First-principles data

[r²SCAN fit to orders] tetragonal Tl₂MnSe₄ (I4̄2d), transition: Néel: Curie-Weiss temperature by the fit to orders = -162 K, magnon bandwidth by the fit to orders = 13 meV, magnon speed by the fit to orders = 7.7 km/s
[r²SCAN+U fit to orders] MnCrO4 (Cmmm), transition: Curie: Curie-Weiss temperature by the fit to orders = 143 K
[r²SCAN+U fit to orders] tetragonal ZnNi₂Co₂O₅ (I4/mmm): Curie-Weiss temperature by the fit to orders = -244 K
[r²SCAN+U fit to orders] monoclinic CsCoO₂ (C2/c), transition: Néel: Curie-Weiss temperature by the fit to orders = -1297 K, magnon bandwidth by the fit to orders = 151 meV, magnon speed by the fit to orders = 51.8 km/s
[r²SCAN+rVV10 fit to orders] orthorhombic K₂Mn₂CrS₄ (Ibam), transition: Néel: Curie-Weiss temperature by the fit to orders = -2130 K
[r²SCAN+rVV10 fit to orders] cubic CsNiBr₃ (Pm3̄m), transition: Néel: Curie-Weiss temperature by the fit to orders = -1037 K, magnon bandwidth by the fit to orders = 204 meV, magnon speed by the fit to orders = 91.1 km/s [expt.: CsNiBr3 (P63/mmc): Curie-Weiss temperature = -95 K]
[r²SCAN+rVV10 fit to orders] monoclinic CrH(NH₂)₂ (C2/c), transition: Néel: Curie-Weiss temperature by the fit to orders = -650 K, magnon bandwidth by the fit to orders = 113 meV, magnon speed by the fit to orders = 43.6 km/s
[r²SCAN+U fit to orders] triclinic Cs₃NiO₂(SeO₃) (P1̄), transition: Curie: Curie-Weiss temperature by the fit to orders = -21 K, magnon bandwidth by the fit to orders = 10 meV
[r²SCAN+rVV10 fit to orders] CsVI3 (P63/mmc): Curie-Weiss temperature by the fit to orders = -367 K
[r²SCAN fit to orders] EuSO4 (I41/a), transition: Curie: Curie-Weiss temperature by the fit to orders = 15 K, magnon bandwidth by the fit to orders = 2 meV, spin-wave stiffness by the fit to orders = 4 meV Å² [expt.: EuSO4 (Pnma): Curie-Weiss temperature = -4 K]
[r²SCAN+U fit to orders] VOF (Cm), transition: Curie: Curie-Weiss temperature by the fit to orders = 397 K, magnon bandwidth by the fit to orders = 194 meV, spin-wave stiffness by the fit to orders = 156 meV Å² [expt.: VOF (rutile, P42/mnm): Curie-Weiss temperature = -10 K]
[r²SCAN+U fit to orders] monoclinic Ni₂Mn₃F₁₀ (C2/m), transition: Curie: Curie-Weiss temperature by the fit to orders = -98 K, magnon bandwidth by the fit to orders = 37 meV, spin-wave stiffness by the fit to orders = 54 meV Å²
[r²SCAN fit to orders] orthorhombic VO (Cmcm), transition: Néel: Curie-Weiss temperature by the fit to orders = -2390 K
[r²SCAN+U fit to orders] rhombohedral ZnFe₂O₄ (R3m), transition: Curie: Curie-Weiss temperature by the fit to orders = -540 K, magnon bandwidth by the fit to orders = 96 meV, spin-wave stiffness by the fit to orders = 115 meV Å² [expt.: ZnFe2O4 (spinel, Fd-3m): Curie-Weiss temperature = 100 K (approximate value, magnetic susceptibility)]
[r²SCAN+U fit to orders] hexagonal KVCl₃ (P6₃/mmc): Curie-Weiss temperature by the fit to orders = -535 K
[r²SCAN+U fit to orders] orthorhombic Lu₂Mn₂O₅ (Cmcm), transition: Néel: Curie-Weiss temperature by the fit to orders = -119 K
[r²SCAN+U fit to orders] orthorhombic CsFeO₂ (P2₁2₁2₁), transition: Néel: Curie-Weiss temperature by the fit to orders = -1490 K, magnon bandwidth by the fit to orders = 142 meV, magnon speed by the fit to orders = 46.8 km/s
[r²SCAN fit to orders] thiospinel CoRh₂S₄ (Fd3̄m), transition: Néel: Curie-Weiss temperature by the fit to orders = -421 K, magnon bandwidth by the fit to orders = 73 meV, magnon speed by the fit to orders = 34.5 km/s [expt.: Curie-Weiss temperature = -400 K (spinel, Curie-Weiss range 450-800 K)]
[r²SCAN+U fit to orders] α-quartz-type FePO₄ (P3₁21), transition: Néel: Curie-Weiss temperature by the fit to orders = -79 K [expt.: Curie-Weiss temperature = -60 K (trigonal)]
[r²SCAN+U fit to orders] monoclinic FeF₂ (C2/m), transition: Curie: Curie-Weiss temperature by the fit to orders = -53 K, magnon bandwidth by the fit to orders = 11 meV, spin-wave stiffness by the fit to orders = 83 meV Å² [expt.: FeF2 (P42/mnm): highest magnon energy = 9.79 meV (by inelastic neutron scattering); FeF2 (rutile, P42/mnm): Curie-Weiss temperature = -117 K (Curie-Weiss fit above about 100 K)]
[r²SCAN+U fit to orders] rhombohedral Mn₂O₃ (R3̄), transition: Néel: Curie-Weiss temperature by the fit to orders = -64 K, magnon bandwidth by the fit to orders = 40 meV, magnon speed by the fit to orders = 6.3 km/s [expt.: Mn2O3 (phase not stated): Curie-Weiss temperature = -188 K]
[r²SCAN fit to orders] MnPtF6 (R-3), transition: Néel: Curie-Weiss temperature by the fit to orders = -55 K, magnon bandwidth by the fit to orders = 6 meV, magnon speed by the fit to orders = 3.8 km/s
[r²SCAN+U fit to orders] triclinic K₄MnMo₃O₁₂ (P1), transition: Néel: Curie-Weiss temperature by the fit to orders = -52 K
[r²SCAN+U fit to orders] monoclinic CoMn₂F₆ (C2/m), transition: Curie: Curie-Weiss temperature by the fit to orders = -62 K
[r²SCAN+U fit to orders] tetragonal MnCl₂ (P4₂/mnm), transition: Néel: Curie-Weiss temperature by the fit to orders = -106 K, magnon bandwidth by the fit to orders = 14 meV, magnon speed by the fit to orders = 5.2 km/s [expt.: MnCl2 (phase not stated): Curie-Weiss temperature = -3.3 K (Curie-Weiss fit, 13.9 to 300 K)]
[r²SCAN+U fit to orders] calcite-type FeBO₃, transition: Néel: Curie-Weiss temperature by the fit to orders = -460 K, magnon bandwidth by the fit to orders = 43 meV, magnon speed by the fit to orders = 15.9 km/s
[r²SCAN+U fit to orders] BaMn3O4 (Pmn21), transition: Curie: Curie-Weiss temperature by the fit to orders = -613 K
[r²SCAN+U fit to orders] Ba2Co2O5 (Cc), transition: Curie: Curie-Weiss temperature by the fit to orders = -766 K, magnon bandwidth by the fit to orders = 90 meV
[r²SCAN+U fit to orders] triclinic BiCoF₆ (P1̄), transition: Néel: Curie-Weiss temperature by the fit to orders = -44 K
[r²SCAN+U fit to orders] MnVO3 (Cmcm), transition: Curie: Curie-Weiss temperature by the fit to orders = 20 K, magnon bandwidth by the fit to orders = 132 meV, spin-wave stiffness by the fit to orders = 29 meV Å² [expt.: MnVO3 (Pnma): Curie-Weiss temperature = -154 K (for Mn, fitted between 120 and 200 K, from the magnetic susceptibility, on a polycrystal)]
[r²SCAN+U fit to orders] orthorhombic LiNiFeCl₆ (Pnn2), transition: Néel: Curie-Weiss temperature by the fit to orders = -155 K, magnon bandwidth by the fit to orders = 52 meV, magnon speed by the fit to orders = 5.7 km/s
[r²SCAN+U fit to orders] rhombohedral Ra₂MnCl₆ (R3̄), transition: Néel: Curie-Weiss temperature by the fit to orders = -6 K